DFT results

O4 Pb2 V1 (space group I4/mmm, tetragonal) was studied in DFT-PBEsol, where its net magnetic moment μ equals 0.14 μB per atom. Within hybrid DFT (HSE06), Mo1 Se2 Te2 V1 (space group P3m1, trigonal) is found to have a net magnetic moment μ of 0.17 μB per atom. Within rVV10, Mn3VSe8 (space group P-3m1) is found to have a net magnetic moment μ of 0.83 μB per atom. Within DFT-PBEsol, Cr1 Fe1 W2 (space group Fm-3m, cubic) is found to have a net magnetic moment μ of 0.42 μB per atom. In experiments on unstrained Fe2CoGe (F-43m), the saturation moment per atom is 1.35 μB (polycrystal, 5 K, SQUID magnetometry at 5 T). Within DFT (r2SCAN), Fe2CoGe (space group P4/mmm) (+0.5% biaxial strain in the (100) plane) is found to have a net magnetic moment μ of 1.83 μB per atom. Within r2SCAN+rVV10, Mg2 O8 Os1 Ru1 (space group P2, monoclinic) is found to have a net magnetic moment μ of 0.16 μB per atom. Within DFT-PBEsol, Co4 Ir1 Ti1 (space group F-43m, cubic) is found to have a net magnetic moment μ of 0.98 μB per atom. Within SCAN, WTaRuNi (space group Pmmm) (on the lattice of WMoRuNi) is found to have a net magnetic moment μ of 0.00 μB per atom. Co1 Ni5 (space group P4/mmm, tetragonal) was studied in DFT (r2SCAN), where its net magnetic moment μ equals 0.93 μB per atom. When unstrained MnCoNiSn (F-43m) is measured, the saturation moment per atom is 1.2 μB (5 K, magnetisation isotherm to 50 kOe). quaternary Heusler MnCoNiSn (-1% biaxial strain in the (001) plane) was studied in DFT-PBEsol, where its net magnetic moment μ equals 1.20 μB per atom. Co2 La1 Y1 (space group Amm2, orthorhombic) was studied in DFT-PBEsol, where its net magnetic moment μ equals 0.25 μB per atom. Within DFT (LDA), MnIrCoGe (space group F-43m) (at 12 GPa) is found to have a net magnetic moment μ of 1.25 μB per atom. Within DFT-PBEsol, ordered Hf0.5Zr0.5Mn2 (space group F-43m, cubic) (-1% uniaxial strain along [110]) is found to have a net magnetic moment μ of 0.45 μB per atom. Cr2 Rh9 V1 (space group P-3m1, trigonal) was studied in DFT (r2SCAN), where its net magnetic moment μ equals 0.28 μB per atom. Experiment gives unstrained MnCr2S4 (Fd-3m) a saturation moment per atom of 0.1857 μB (powder, 4.2 K, magnetisation). Within vdW-DF2, manganese thiochromite (space group P-1, triclinic) (on the lattice of MnCr2Se4) is found to have a net magnetic moment μ of 0.00 μB per atom. As measured, Fe2B (CuAl2 type, I4/mcm) at ambient pressure has a saturation moment per atom of 1.27 μB. tetragonal diiron boride (space group I4/mcm, tetragonal) (at 8 GPa) was studied in DFT-PBEsol, where its net magnetic moment μ equals 0.99 μB per atom. When LaFeO3 (orthorhombic perovskite, Pnma) is measured, the saturation moment per atom is 0.0088 μB (single crystal, in a saturating field, weak ferromagnetic moment of canted antiferromagnet). cubic perovskite lanthanum ferrite was studied in DFT (r2SCAN), where its net magnetic moment μ equals 0.84 μB per atom. Within MS-PBEl, iron monoaluminide (space group Imma, orthorhombic) (+2% biaxial strain in the (001) plane) (remark: doubtful: it relaxed to a cell whose proportions differ from the given one's by over 8%) is found to have a net magnetic moment μ of 1.00 μB per atom. Within TASK, Co2 Mn1 Ta2 V1 (space group C2/m, monoclinic) (remark: doubtful) is found to have a net magnetic moment μ of 0.74 μB per atom. Fe2 O1 Se3 Zn2 (space group C222, orthorhombic) was studied in DFT-PBEsol, where its net magnetic moment μ equals 0.00 μB per atom. Within DFT (LDA), Ir3Co (space group Pm-3m) (on the lattice of Ir3Rh) is found to have a net magnetic moment μ of 0.00 μB per atom. Y2LuFeO (space group P4/mmm) (at 15 GPa) was studied in TASK, where its net magnetic moment μ equals 0.39 μB per atom. Within DFT (r2SCAN), TiRhCo4 (space group F-43m) (remark: doubtful) is found to have a net magnetic moment μ of 1.13 μB per atom. Eu3 In1 O1 (space group Pm-3m, cubic) was studied in WC, where its net magnetic moment μ equals 4.20 μB per atom.